At the GW (G₀W₀@PBEsol) level, W2Se3Te [P3m1] (at 4 GPa) shows a calculated minimum direct energy gap of 1.604 eV.
According to DFT (r2SCAN), AgFeTaO4 [P4322] has a net magnetization of 0.00 μB per atom.
At the SCAN level, Sn2Pb3CGe4 [Imm2] shows an electronic density of states near the Fermi level (within about 0.2 eV) of 0.169 states/eV per atom.
At the DFT (LDA) level, hexagonal tantalum diboride (+1.5% biaxial strain in the (0001) plane, other dimensions held) (remark: without LO-TO splitting) shows a highest Γ-point phonon frequency of 780 cm-1.
At the MACE-MPA-0+D3(BJ) (machine-learned potential) level, HfPtS2Se2 [P2/m] shows a minimum optical phonon frequency ω_min at the Γ point (imaginary modes negative) of -47.36 cm-1.
At the DFT-PBEsol level, Hf2ZrTiO8 [C222] (+1.5% biaxial strain in the (001) plane, other dimensions held) shows a mean nearest-neighbor separation of 2.022 Å, a min. Ti–1NN distance of 1.971 Å and a maximum distance from Ti to its first-shell neighbors of 2.051 Å.
At the DFT (r2SCAN) level, zinc-blende InP [F-43m] (+2.4% biaxial strain in the (001) plane, other dimensions held) shows a hole effective mass (harmonic mean over directions) of 0.135 m_0. Experimentally, unstrained InP (F-43m) has a hole mass of 0.64 m_e (weighted average).
According to MACE-MPA-0 (machine-learned potential), AuCuPtSn [F-43m] has a ΔHf of -0.13 eV per atom.
At the LDA (VWN) level, 3R-molybdenum diselenide (-0.75% biaxial strain in the (0001) plane) shows a hole effective mass (harmonic mean over directions) of 0.938 m_0. Experimentally, MoSe2 (P63/mmc) has a hole mass of 0.6 m_e (monolayer, 80 K, micro-ARPES).
According to PBE+SOC, HgCdSe2 [P3m1] (at 1 GPa) has a volume per atom of 29.6 A^3/atom.
According to hybrid DFT (HSE06), LiF [Fm-3m] has a calculated energy gap of 11.08 eV. Experimentally, it has a band gap of 13.6 eV (direct, at zone centre).
At the PET-OMAD-S (machine-learned potential) level, W3Ag [P2/m] shows a volume per atom of 15.9 A^3/atom.